First-principles data

a (11-26)-oriented rhombohedral Sc3Fe7B2 surface (R-3m) was studied in r2SCAN, where its vacuum work function equals 3.80 eV.

Within r²SCAN+rVV10, orthorhombic BaMgTe2 (Pnma) is found to have a mean atomic volume of 34.8 Å^3/atom.

Within HSE06, rhombohedral Na2AgGdBr6 (R-3) is found to have a calculated band gap Eg of 4.32 eV.

α-Si3N4 (P31c) was studied in HSE06, where its ΔHf equals -1.19 eV atom⁻¹. As measured, it has a formation enthalpy of -828.9 kJ/mol (α).

hexagonal Zr2Ni3Si (P6_3/mmc) was studied in r2SCAN, where its total magnetic moment per atom equals 0.00 μB/atom.

Within r²SCAN+DMFT at 600 K with a fixed double counting, full-Heusler Co2HfGa (double counting: fixed, kelvin: 600) is found to have a relative DMFT spectral weight of the magnetic ions at the poorer gap edge (taken as 0 for no gap or a gap set by a wide band) of 0.00 %.

Within the study of adsorption in HSE06+D4 (starting from r²SCAN's structures), a (11-23)-oriented rhombohedral Zr3O surface (R-3c) is found to have an E_ads(H) from HSE06+D4 of -1.50 eV.

Within r2SCAN, CaLaAl (P63/mmc) is found to have a shear modulus of 29 GPa and a Young's modulus of 69 GPa.

Within r2SCAN, a (111)-oriented cubic Hf4N surface (Pm-3m) (slab: large) is found to have a DFT-r2SCAN adsorption energy of atomic fluorine of -3.072 eV.

rhombohedral TlHoSe2 (R-3m) was studied in r²SCAN+rVV10 (remark: 4f moments left out), where its total magnetic moment per atom equals 0.00 μB/atom.

Within r2SCAN, monoclinic Lu3Sc2Te7 (C2/m) is found to have a weighted surface energy of the Wulff shape of 0.43 J/m², an area fraction of the dominant facet family in the Wulff shape of 37 %, a flatness of the crystal's equilibrium form of 1.216, an elongation of the equilibrium crystal shape of 1.06, a Wulff crystal sphericity of 0.88 and a formation energy of a 5-nanometer particle of -1.327 eV atom⁻¹.

monoclinic MnGe2Se4 (Cc) was studied in HSE06, where its calculated minimum direct energy gap equals 2.17 eV and its calculated band gap with SOC equals 2.16 eV.

Within HSE06, on the structure from r²SCAN+rVV10, of the electrons alone, at long wavelengths, monoclinic Cr2TiO8 (C2/m) is found to have an index of refraction calculated with HSE06 of 2.203 and a birefringence at the HSE06 level of 0.310.

rhombohedral Cu3MgFe2O8 (R-3m) was studied in r²SCAN+U+rVV10, where its maximum magnetic moment on an individual atom equals 3.70 μB, its magnetisation μ0M equals 0.41 T, its magnitude of the spin polarisation P at the Fermi energy equals 100 % and its min(E_non-FM) − EFM equals -193 meV per magnetic atom.

I-Cu2MoS4 (I-42m) was studied in r²SCAN+D4, where its shear modulus equals 21 GPa and its Young's modulus equals 51 GPa.

Interstitial Al in wurtzite GaN (P63mc) was studied in the study of a defect (r²SCAN, against HSE06's band edges), where its ΔEf of the defect at midgap under optimal growth conditions for its formation equals 5.53 eV and its ΔEf of the interstitial (EF at mid-gap, μ of the pure element) equals 3.57 eV.

Within r2SCAN, orthorhombic SnB4O7 (Pmn2_1) is found to have a high-frequency dielectric constant ε∞ (r2SCAN) of 3.74.

Within r2SCAN, hexagonal Nb4VSe8 (P6_3/mmc) is found to have a ΔHf of -1.09 eV atom⁻¹.

Within r2SCAN, tetragonal PbSn3 (P-4m2) is found to have a theoretical density of 6.32 g cm⁻³, a ΔE vs. competing phases of 69 meV atom⁻¹, a cohesive energy (E_coh) of 3.08 eV atom⁻¹ and a Fermi-level density of states of 0.09 per eV per atom.

rhombohedral Pb4Zr3TeO13 (R3m) was studied in r²SCAN+rVV10, where its total magnetic moment per atom equals 0.00 μB/atom.

a (010)-oriented monoclinic Gd3InTa12O36 surface (Cm) was studied in r2SCAN, where its surface energy γ equals 1.10 J/m².

rhombohedral Sc2O3 (R-3) was studied in r2SCAN, where its shear modulus equals 83 GPa and its Young's modulus equals 217 GPa. In experiments on Sc2O3 (Ia-3), the shear modulus is 90.5 GPa (on a polycrystal) and the Young's modulus is 225 GPa (ceramic).

Within PBEsol, tetragonal LaNi2Si2 (I4/mmm) is found to have a mean atomic volume of 15.9 Å^3/atom.

a (010)-oriented orthorhombic Ba2Ag5Sn3 surface (Ibam) was studied in r²SCAN+rVV10, where its surface energy γ equals 0.79 J/m².

a (110)-oriented Aurivillius-phase SrBi2Nb2O9 surface (Cmc2_1) was studied in r2SCAN, where its r2SCAN energy change on adsorption of H2 without dissociation equals -0.11 eV.

a (001)-oriented monoclinic Y3GeN2 surface (C2/m) was studied in r2SCAN, where its surface energy γ equals 1.25 J/m².

Within r2SCAN, Hf4Sn2CN (P-3m1) is found to have a total magnetic moment per atom of 0.00 μB/atom.

Within the study of doping limits (r²SCAN+rVV10, against HSE06's band edges), orthorhombic Dy2Se2S (Immm) is found to have an n-type Fermi-level pinning position below the conduction band edge of -1.05 eV and a Fermi-level limit for hole doping, measured upward from the top of the valence band of 0.69 eV.

Within HSE06, orthorhombic Cu2SiO3 (Cmc2_1) is found to have a ΔHf of -1.59 eV atom⁻¹.

Within r2SCAN, orthorhombic Cu3PSe2S2 (Pmn2_1) is found to have a mean atomic volume of 18.7 Å^3/atom.

a (001)-oriented monoclinic La2YO3 surface (C2/m) was studied in r²SCAN+rVV10, where its surface energy γ equals 1.31 J/m².

Within HSE06, tetragonal Hg2SnSe4 (I-4) is found to have a calculated minimum direct energy gap of 1.01 eV.